When NbTi2Hf2N5 (R-3m, No. 166) (+2.4% biaxial strain in the (0001) plane) is calculated with HISS, the calculated band gap is 0.00 eV. When GeC (P63/mmc) is calculated with HSE, the calculated band gap is 1.07 eV. We ran N12-SX on SnPb3Cd2S6 (P3m1, No. 156) (on the lattice of Mg2Pb3SnS6) and found that its calculated band gap is 0.59 eV. When PbGeBr4 (C2, No. 5) is calculated with HSE, the calculated band gap is 3.12 eV. When BiSbSe2Te (P3m1, No. 156) (on the lattice of InSbSe2Te) is calculated with DFT-LDA, the calculated band gap is 0.34 eV. When unstrained BiSbSe2Te (alloy, R-3m) is measured, the band gap is 0.26 eV (5 K, onset of infrared transmittance). We ran optPBE-vdW on Ti6C3N2 (C2/m, No. 12) (-2% biaxial strain in the (010) plane) and found that its calculated band gap is 0.00 eV. We ran HSE on Bi2FeSr3O9 (P-3m1, No. 164) and found that its calculated band gap is 0.00 eV. When MoWSSe2Te (P3m1, No. 156) is calculated with HSE06+D3(BJ), the calculated band gap is 0.00 eV. We ran r2SCAN+rVV10+SOC on TiOBr (Pmmn, No. 59) and found that its calculated band gap is 0.00 eV. In experiments on it, the optical gap is 2.0 eV (roughly, between 4 and 300 K, by optical transmittance, on a single crystal). We ran GLLB-SC on CdBeSe2 (I-42d, No. 122) and found that its calculated band gap is 3.08 eV. We ran HSE06+D3 on C3S2 (Cmce, No. 64) (+1.5% shear strain between [100] and [010]) and found that its calculated band gap is 2.86 eV. We ran rVV10 on C14N2H6SeS (P1, No. 1) (at 6 GPa) (remark: doubtful: the cell isn't fully relaxed) and found that its calculated band gap is 1.21 eV.